Computed values

Task: estimate the PET-MAD-S 1.6 (machine-learned potential) result for GaTa2C (R3m).
Answer: G_Hill 98.57 GPa, isotropic Young's modulus in the Voigt–Reuss–Hill (VRH) scheme 247.9 GPa, elastic stiffness coefficient c11 280.7 GPa, elastic stiffness coefficient c12 99.17 GPa, elastic stiffness coefficient c13 117.9 GPa and elastic stiffness coefficient c33 306.8 GPa

Task: estimate the PBEsol result for ZnLiKTe2 (I-4m2).
Answer: G_Hill 11.55 GPa, isotropic Young's modulus in the Voigt–Reuss–Hill (VRH) scheme 29.93 GPa, elastic stiffness coefficient c11 58.11 GPa, elastic stiffness coefficient c12 7.66 GPa and elastic stiffness coefficient c13 12.44 GPa

Q: What does PET-OMAD-S+D3(BJ) (machine-learned potential) give for Ca4Se2BrCl3 (Cm)?
A: The G_Hill is 16.82 GPa, the isotropic Young's modulus in the Voigt–Reuss–Hill (VRH) scheme is 42.42 GPa, the Hill-averaged Poisson ratio is 0.261, the polycrystalline longitudinal elastic wave velocity v_l is 3.979 km/s, the v_t (polycrystal) is 2.263 km/s and the Debye temperature from elastic constants is 254.4 K.

Q: What does PET-OMat-S (machine-learned potential) give for RuCuAl2 (Cmme)?
A: The G_Hill is 57.05 GPa, the isotropic Young's modulus in the Voigt–Reuss–Hill (VRH) scheme is 152.8 GPa, the Hill-averaged Poisson ratio is 0.340, the polycrystalline longitudinal elastic wave velocity v_l is 5.911 km/s, the v_t (polycrystal) is 2.913 km/s and the Debye temperature from elastic constants is 408.9 K.

Q: What does rVV10 give for SnGeBi2S5 (R3m)?
A: The G_Hill is 14.56 GPa, the isotropic Young's modulus in the Voigt–Reuss–Hill (VRH) scheme is 38.53 GPa, the elastic stiffness coefficient c11 is 68.31 GPa, the elastic stiffness coefficient c12 is 34.02 GPa, the elastic stiffness coefficient c13 is 24.35 GPa and the elastic stiffness coefficient c33 is 40.83 GPa.

Q: What does SevenNet-l3i5+D3(BJ) (machine-learned potential) give for AlInS3 (Cmc2_1)?
A: The G_Hill is 17.31 GPa, the isotropic Young's modulus in the Voigt–Reuss–Hill (VRH) scheme is 45.22 GPa and the Hill-averaged Poisson ratio is 0.306.

Task: estimate the PBEsol result for IrLiRb2Br6 (P-3m1).
Answer: G_Hill 4.67 GPa, isotropic Young's modulus in the Voigt–Reuss–Hill (VRH) scheme 12.34 GPa, elastic stiffness coefficient c11 27.09 GPa, elastic stiffness coefficient c12 8.64 GPa and elastic stiffness coefficient c13 3.32 GPa

Task: estimate the PET-MAD-S 1.6 (machine-learned potential) result for MgPt2Zn2Ga2 (R-3m).
Answer: G_Hill 34.47 GPa, isotropic Young's modulus in the Voigt–Reuss–Hill (VRH) scheme 93.28 GPa, elastic stiffness coefficient c11 203.4 GPa, elastic stiffness coefficient c12 112.2 GPa, elastic stiffness coefficient c13 50.76 GPa and elastic stiffness coefficient c33 150.3 GPa

Q: What does SG4 give for Hg2Zn4S3Te3 (P3m1)?
A: The G_Hill is 17.16 GPa, the isotropic Young's modulus in the Voigt–Reuss–Hill (VRH) scheme is 46.60 GPa, the elastic stiffness coefficient c11 is 78.07 GPa, the elastic stiffness coefficient c12 is 42.93 GPa, the elastic stiffness coefficient c13 is 36.92 GPa and the elastic stiffness coefficient c33 is 103.2 GPa.

Q: What does PET-MAD-S 1.6 (machine-learned potential) give for CdScCsI6 (P312)?
A: The G_Hill is 4.76 GPa, the isotropic Young's modulus in the Voigt–Reuss–Hill (VRH) scheme is 12.61 GPa, the elastic stiffness coefficient c11 is 21.86 GPa, the elastic stiffness coefficient c12 is 9.28 GPa, the elastic stiffness coefficient c13 is 8.09 GPa and the elastic stiffness coefficient c33 is 15.20 GPa.

Q: What does PET-MAD-S 1.6+D3(BJ) (machine-learned potential) give for CaICl (C2/m)?
A: The G_Hill is 8.34 GPa, the isotropic Young's modulus in the Voigt–Reuss–Hill (VRH) scheme is 21.33 GPa, the Γ-point frequency of the computational cell's topmost phonon branch is 263.5 cm-1, the energy relative to the composition-weighted average of CaI2 and CaCl2 in their R-3m forms is 4.742 meV atom⁻¹ and the Hill-averaged Poisson ratio is 0.278.

Task: estimate the SevenNet-l3i5 (machine-learned potential) result for Al4Ag5Zn3 (Cm).
Answer: G_Hill 8.54 GPa, isotropic Young's modulus in the Voigt–Reuss–Hill (VRH) scheme 24.79 GPa, Γ-point frequency of the computational cell's topmost phonon branch 226.8 cm-1, Hill-averaged Poisson ratio 0.451, polycrystalline longitudinal elastic wave velocity v_l 3.677 km/s and v_t (polycrystal) 1.102 km/s

Q: What does PET-OMat-S (machine-learned potential) give for InCuMg2 (Cmmm)?
A: The G_Hill is 20.10 GPa, the isotropic Young's modulus in the Voigt–Reuss–Hill (VRH) scheme is 53.36 GPa, the Hill-averaged Poisson ratio is 0.328, the polycrystalline longitudinal elastic wave velocity v_l is 4.016 km/s, the v_t (polycrystal) is 2.034 km/s and the Debye temperature from elastic constants is 252.6 K.

Q: What does Stillinger-Weber (force field) give for Zn2Cd4S3Se3 (P3m1)?
A: The G_Hill is 36.66 GPa, the isotropic Young's modulus in the Voigt–Reuss–Hill (VRH) scheme is 92.57 GPa, the elastic stiffness coefficient c11 is 116.5 GPa, the elastic stiffness coefficient c12 is 42.16 GPa, the elastic stiffness coefficient c13 is 36.65 GPa and the elastic stiffness coefficient c33 is 120.9 GPa.

Q: What does LDA+U give for VLuYAsO8 (I-4m2)?
A: The G_Hill is 59.58 GPa, the isotropic Young's modulus in the Voigt–Reuss–Hill (VRH) scheme is 158.5 GPa, the elastic stiffness coefficient c11 is 280.2 GPa, the elastic stiffness coefficient c12 is 54.81 GPa, the elastic stiffness coefficient c13 is 100.7 GPa and the elastic stiffness coefficient c33 is 346.6 GPa.

Q: What does PET-OMAD-S (machine-learned potential) give for IrRuSc2 (Fm-3m)?
A: The G_Hill is 70.74 GPa, the isotropic Young's modulus in the Voigt–Reuss–Hill (VRH) scheme is 184.1 GPa, the elastic stiffness coefficient c11 is 271.5 GPa, the elastic stiffness coefficient c12 is 95.34 GPa, the elastic stiffness coefficient c44 is 61.06 GPa and the Hill-averaged Poisson ratio is 0.301.

Q: What does MACE-MPA-0 (machine-learned potential) give for CdZn3Ru2Ti6 (I4mm)?
A: The G_Hill is 49.40 GPa, the isotropic Young's modulus in the Voigt–Reuss–Hill (VRH) scheme is 131.4 GPa, the Γ-point frequency of the computational cell's topmost phonon branch is 241.9 cm-1, the energy relative to the composition-weighted average of Ti3RuZn2 and Ti3RuCd2 in their P4/mmm forms is 22.04 meV atom⁻¹, the Hill-averaged Poisson ratio is 0.330 and the polycrystalline longitudinal elastic wave velocity v_l is 5.270 km/s.

Task: estimate the SevenNet-0 (machine-learned potential) result for CuGeAsTe (R3m).
Answer: G_Hill 4.15 GPa, isotropic Young's modulus in the Voigt–Reuss–Hill (VRH) scheme 12.15 GPa, elastic stiffness coefficient c11 62.07 GPa, elastic stiffness coefficient c12 56.30 GPa, elastic stiffness coefficient c13 47.51 GPa and elastic stiffness coefficient c33 55.37 GPa

Q: What does PBEsol give for AlPTe3Se (P1)?
A: The G_Hill is 12.28 GPa, the isotropic Young's modulus in the Voigt–Reuss–Hill (VRH) scheme is 30.93 GPa, the Hill-averaged Poisson ratio is 0.260, the polycrystalline longitudinal elastic wave velocity v_l is 2.792 km/s, the v_t (polycrystal) is 1.591 km/s and the Debye temperature from elastic constants is 170.1 K.

Task: estimate the PET-OMat-S (machine-learned potential) result for Ni6TiSi4 (P-6m2).
Answer: G_Hill 71.13 GPa, isotropic Young's modulus in the Voigt–Reuss–Hill (VRH) scheme 188.8 GPa, elastic stiffness coefficient c11 267.4 GPa, elastic stiffness coefficient c12 138.2 GPa, elastic stiffness coefficient c13 144.7 GPa and elastic stiffness coefficient c33 249.7 GPa

Task: estimate the PET-MAD-S 1.6 (machine-learned potential) result for ZnAgAu2Sc2Mg2 (P-4m2).
Answer: G_Hill 28.16 GPa, isotropic Young's modulus in the Voigt–Reuss–Hill (VRH) scheme 75.45 GPa, elastic stiffness coefficient c11 128.6 GPa, elastic stiffness coefficient c12 36.29 GPa, elastic stiffness coefficient c13 69.76 GPa and elastic stiffness coefficient c33 96.71 GPa

Q: What does MACE-MPA-0 (machine-learned potential) give for InNiRhLi (F-43m)?
A: The G_Hill is 27.94 GPa, the isotropic Young's modulus in the Voigt–Reuss–Hill (VRH) scheme is 77.12 GPa, the elastic stiffness coefficient c11 is 119.0 GPa, the elastic stiffness coefficient c12 is 101.7 GPa, the elastic stiffness coefficient c44 is 57.83 GPa and the Hill-averaged Poisson ratio is 0.380.

Task: estimate the PET-OMat-S (machine-learned potential) result for SnRh6Sb (Fm-3m).
Answer: G_Hill 87.96 GPa, isotropic Young's modulus in the Voigt–Reuss–Hill (VRH) scheme 228.9 GPa, elastic stiffness coefficient c11 275.1 GPa, elastic stiffness coefficient c12 150.0 GPa, elastic stiffness coefficient c44 110.5 GPa and Hill-averaged Poisson ratio 0.301

Task: estimate the PET-MAD-S 1.6 (machine-learned potential) result for Ge3Si2C (I-4m2).
Answer: G_Hill 61.42 GPa, isotropic Young's modulus in the Voigt–Reuss–Hill (VRH) scheme 153.0 GPa, elastic stiffness coefficient c11 182.3 GPa, elastic stiffness coefficient c12 42.91 GPa, elastic stiffness coefficient c13 69.67 GPa and elastic stiffness coefficient c33 172.9 GPa

Q: What does rVV10 give for Hf2WS3Se3 (P3m1)?
A: The G_Hill is 26.58 GPa, the isotropic Young's modulus in the Voigt–Reuss–Hill (VRH) scheme is 65.35 GPa, the elastic stiffness coefficient c11 is 124.5 GPa, the elastic stiffness coefficient c12 is 26.53 GPa, the elastic stiffness coefficient c13 is 13.35 GPa and the elastic stiffness coefficient c33 is 48.17 GPa.

Q: What does SevenNet-0 (machine-learned potential) give for Ga4GeP2Se (I-42m)?
A: The G_Hill is 20.15 GPa, the isotropic Young's modulus in the Voigt–Reuss–Hill (VRH) scheme is 54.03 GPa, the elastic stiffness coefficient c11 is 73.75 GPa, the elastic stiffness coefficient c12 is 45.22 GPa, the elastic stiffness coefficient c13 is 46.37 GPa and the elastic stiffness coefficient c33 is 86.16 GPa.

Task: estimate the MACE-MPA-0 (machine-learned potential) result for ZrSc2N3 (Immm).
Answer: G_Hill 164.7 GPa, isotropic Young's modulus in the Voigt–Reuss–Hill (VRH) scheme 393.9 GPa, Hill-averaged Poisson ratio 0.196, polycrystalline longitudinal elastic wave velocity v_l 9.073 km/s, v_t (polycrystal) 5.581 km/s and Debye temperature from elastic constants 808.1 K

Q: What does PET-OMAD-S (machine-learned potential) give for iron monosilicide (Pm-3m) (pressure: 9 GPa)?
A: The G_Hill is 145.1 GPa, the isotropic Young's modulus in the Voigt–Reuss–Hill (VRH) scheme is 371.9 GPa, the elastic stiffness coefficient c11 is 445.1 GPa, the elastic stiffness coefficient c12 is 203.8 GPa, the elastic stiffness coefficient c44 is 164.1 GPa and the Hill-averaged Poisson ratio is 0.282.
Measurements on FeSi (P213) at ambient pressure find a shear modulus of 116.5 GPa (ultrasonic interferometry with synchrotron X-rays) and a Young's modulus of 310 GPa.

Task: estimate the MACE-MPA-0 (machine-learned potential) result for scandium tantalate (Cmmm).
Answer: G_Hill 89.84 GPa, isotropic Young's modulus in the Voigt–Reuss–Hill (VRH) scheme 232.4 GPa, Hill-averaged Poisson ratio 0.293, polycrystalline longitudinal elastic wave velocity v_l 6.824 km/s, v_t (polycrystal) 3.691 km/s and Debye temperature from elastic constants 533.2 K

Task: estimate the MACE-MPA-0 (machine-learned potential) result for Bi3Sb3WO12 (R3).
Answer: G_Hill 17.82 GPa, isotropic Young's modulus in the Voigt–Reuss–Hill (VRH) scheme 44.89 GPa, Γ-point frequency of the computational cell's topmost phonon branch 783.4 cm-1, energy relative to the composition-weighted average of Bi6WO12 and Sb6WO12 in their R-3 forms 12.86 meV atom⁻¹, Hill-averaged Poisson ratio 0.259 and polycrystalline longitudinal elastic wave velocity v_l 2.741 km/s

Task: estimate the MACE-MPA-0 (machine-learned potential) result for Mg5S3Se2 (Cm).
Answer: G_Hill 18.10 GPa, isotropic Young's modulus in the Voigt–Reuss–Hill (VRH) scheme 48.73 GPa, Γ-point frequency of the computational cell's topmost phonon branch 337.3 cm-1, Hill-averaged Poisson ratio 0.346, polycrystalline longitudinal elastic wave velocity v_l 5.528 km/s and v_t (polycrystal) 2.684 km/s

Q: What does SevenNet-l3i5 (machine-learned potential) give for Li2NaKSe2 (P4mm)?
A: The G_Hill is 12.78 GPa, the isotropic Young's modulus in the Voigt–Reuss–Hill (VRH) scheme is 32.96 GPa, the elastic stiffness coefficient c11 is 53.27 GPa, the elastic stiffness coefficient c12 is 8.73 GPa, the elastic stiffness coefficient c13 is 19.43 GPa and the elastic stiffness coefficient c33 is 34.18 GPa.